formula, space group, method, "finite-temperature volume V at 300 K (MLIP, vibrations included) [Å³ per atom]", measured
Pt-Au compound PtAu7, Fm-3m, "a learned potential, at 300 K with vibrations, on a structure that the potential relaxed and DFT didn't", 16.68, -
silver magnesium gallium telluride AgMg2GaTe4, I-42m, "a learned potential, at 300 K with vibrations, on a structure that the potential relaxed and DFT didn't", 31.53, -
lanthanum scandium titanium sulfide LaSc3TiS8, R-3m, "a learned potential, at 300 K with vibrations, on a structure that the potential relaxed and DFT didn't", 23.10, -
rock-salt YSe, -, "a learned potential, at 300 K with vibrations, on a structure that the potential relaxed and DFT didn't", 23.42, volume = 23.76 Å³/atom (diffraction)
zircon-type ZrSiO4, -, "a learned potential, at 300 K with vibrations, on a structure that the potential relaxed and DFT didn't", 10.87, volume = 10.94 Å³/atom (diffraction)
calcium rhodium platinum phosphide Ca2RhPtP2, Pmc21, "a learned potential, at 300 K with vibrations, on a structure that the potential relaxed and DFT didn't", 19.43, -
SiO2, P3121, "a learned potential, at 300 K with vibrations, on a structure that the potential relaxed and DFT didn't", 12.52, "SiO2 (P41212): volume = 14.40 Å³/atom (338 K, diffraction)"
Hf4Al3, P6/mmm, "a learned potential, at 300 K with vibrations, on a structure that the potential relaxed and DFT didn't", 19.19, -